Calculated properties

- HfGeO<sub>4</sub> (Cmmm, orthorhombic), (100)-oriented surface, 12.9 Å film: PBEsol surface energy 0.95 J/m2
- PdNiGe<sub>2</sub> (Pmn2<sub>1</sub>, orthorhombic), (100)-oriented surface, 3.5 Å film: PBEsol work function 4.85 eV
- LiBeAs (P4/nmm), (100) surface, 5.6 Å film: r2SCAN+D3(BJ) ionization energy 4.43 eV
- LiLaSb<sub>2</sub> (P4/nmm, tetragonal), Y substitutional on La, 1 in 8: RPBE (remark: doubtful: it includes the strain energy of another functional's geometry) substitution energy 0.44 eV
- Cs<sub>5</sub>ClBr<sub>4</sub> (I4/m, tetragonal), (100)-oriented surface, 5.6 Å film: PBE ionization energy 5.13 eV
- AgHF2 (R-3m), neutral F vacancy, 52-atom cell: PBE0 (remark: doubtful) calculated widest gap near the Fermi level 1.805 eV
- In<sub>2</sub>S<sub>2</sub>Se (C2, monoclinic): PBEsol+D3(BJ) (remark: doubtful: it includes the strain energy of another functional's geometry) energy of formation -0.64 eV/atom
- CrAlO<sub>2</sub>Cl<sub>2</sub> (Pmm2, orthorhombic): rev-vdW-DF2 net moment 0.50 μB/atom
- 3R graphite (C), atomically thin sheet, 1 layer: MS2 calculated band gap 0.00 eV; vs experiment: C (graphene): band gap 0.0 eV (monolayer, large-area graphene, zero-gap)
- TaGeSi (C2): PBEsol energy of formation -0.44 eV/atom
- PbHgTe<sub>2</sub> (P3m1, trigonal), atomically thin sheet, 2 layers: rev-vdW-DF2 cleavage energy 0.29 J/m2
- SnGeN<sub>2</sub> (Ima2, orthorhombic): RPBE calculated smallest direct gap 1.553 eV
- BaSrPb6 (Fm-3m): PET-OMAD-S (machine-learned potential) elastic Debye temperature 131.3 K; vs experiment: Ba0.5Sr0.5Pb3 (alloy, P63/mmc): Debye temperature 127 K (calorimetric, low-temperature Cp/T against T^2 fit)
- TaWO<sub>4</sub> (Cmmm, orthorhombic), Br substitutional on O (next to 2 Ta and 1 W), 6.25% Br: r2SCAN+rVV10 density of states within about 0.4 eV of the Fermi level 0.418 states/eV per atom
- TiVSi<sub>4</sub> (F222, orthorhombic), (110)-oriented surface, 6.1 Å film: PBE mean distance to the nearest neighbour 2.456 Å, distance between the film's outermost nuclei 5.235 Å, shortest distance between two atoms 2.427 Å
- β-AgAlO<sub>2</sub>, (010)-oriented surface, 10.3 Å film: PBE (remark: doubtful: it includes the strain energy of another functional's geometry) surface energy 1.28 J/m2